Calculated properties

Task: estimate the optB86b-vdW result for niobium triselenide (NbSe3) (space group P21/m).
Answer: net magnetization 0.00 μB/atom

Q: What does rev-vdW-DF2 give for Ti3SiC2 (space group P63/mmc)?
A: The net magnetization is 0.00 μB/atom.

Task: estimate the DFT (PBE) result for gadolinium silicide (Gd5Si3) (space group P63/mcm).
Answer: net magnetization 4.67 μB/atom

Q: What does SCAN give for Mn3B4 (space group Immm)?
A: The net magnetization is 1.00 μB/atom.

Task: estimate the HSEsol result for L12 LuPt3 (space group Pm-3m).
Answer: net magnetization 0.07 μB/atom

Q: What does rev-vdW-DF2 give for uvarovite (Ca3Cr2Si3O12) (remark: in its own antiferromagnetic order)?
A: The net magnetization is 0.00 μB/atom.

Q: What does r²SCANh give for CsCl-type HoRh (remark: 4f moments left out)?
A: The net magnetization is 0.00 μB/atom.

Task: estimate the hybrid DFT (HSE06) result for VCo3 (space group P63/mmc).
Answer: net magnetization 1.00 μB/atom

Task: estimate the LAK result for AuBe5-type ZrNi5 (space group F-43m).
Answer: net magnetization 0.32 μB/atom

Q: What does r²SCANh give for dolerophanite (copper oxysulfate) (remark: in its own antiferromagnetic order)?
A: The net magnetization is 0.00 μB/atom.
When CuS0.5O2.5 (alloy, C2/m) is measured, the saturation moment per atom is 0.0575 μB (along b, 1.5 K, neutron diffraction).

Task: estimate the r²SCAN+D4 result for Cu12Sb4S13 tetrahedrite.
Answer: net magnetization 0.07 μB/atom

Q: What does hybrid DFT (HSE06) give for C15 LaRh2 (space group Fd-3m)?
A: The net magnetization is 0.06 μB/atom.

Task: estimate the DFT-LDA result for KOs2O6 (space group Fd-3m).
Answer: net magnetization 0.00 μB/atom

Task: estimate the vdW-DF3-opt2 result for Cu2NiSn (space group Fm-3m).
Answer: net magnetization 0.00 μB/atom

Task: estimate the hybrid DFT (HSE06) result for CuAl2O4 (space group Fd-3m) (remark: in its own antiferromagnetic order).
Answer: net magnetization 0.00 μB/atom

Q: What does optB86b-vdW give for NaCl-type gadolinium mononitride?
A: The net magnetization is 3.50 μB/atom.
Measurements on it find a saturation moment per atom of 3.3 μB (0 K).